Simulation summary

## rhombohedral Li2PbTeO6 (R3)
PBE results
theoretical smallest direct gap: 1.139 eV

## hexagonal WMoS2Se2 (P-6m2), +2.4% biaxial strain in the (0001) plane
optB86b-vdW results
theoretical band gap: 0.17 eV
observed: WMoS2Se2 (alloy, P63/mmc): optical gap = 1.74 eV (nanostructure, UV-Vis absorbance)

## tetragonal TiCo2Al (P4/mmm), -2.4% uniaxial strain along [001]
PBEsol results
lattice constant a: 2.951 Å
lattice constant c: 5.474 Å
density: 6.712 g/cm³
mean distance to the nearest neighbour: 2.495 Å
shortest distance from Ti to its first shell of neighbours: 2.495 Å
longest distance from Ti to its first shell of neighbours: 2.951 Å

## SbI3Cl8 (P-1)
r2SCAN+D3(BJ)-ATM results
volume: 32.0 Å³/atom
observed: volume = 31.29 Å³/atom (diffraction)

## orthorhombic FeCuPdNi (Pmm2)
PBE results
volume: 12.7 Å³/atom

## PtNiSi (F-43m)
rSCAN results
density of states within about 0.2 eV of the Fermi level: 0.572 states/eV per atom
mean Fermi velocity: 7.110 10⁵ m/s

## LiZn (P42/mmc)
PBEsol results
density: 4.263 g/cm³
mean distance to the nearest neighbour: 2.635 Å
lattice constant a: 4.273 Å
lattice constant c: 6.173 Å

## ScInSb2Te6, freestanding sheet
HSEsol results
remark: doubtful
electron affinity: 4.66 eV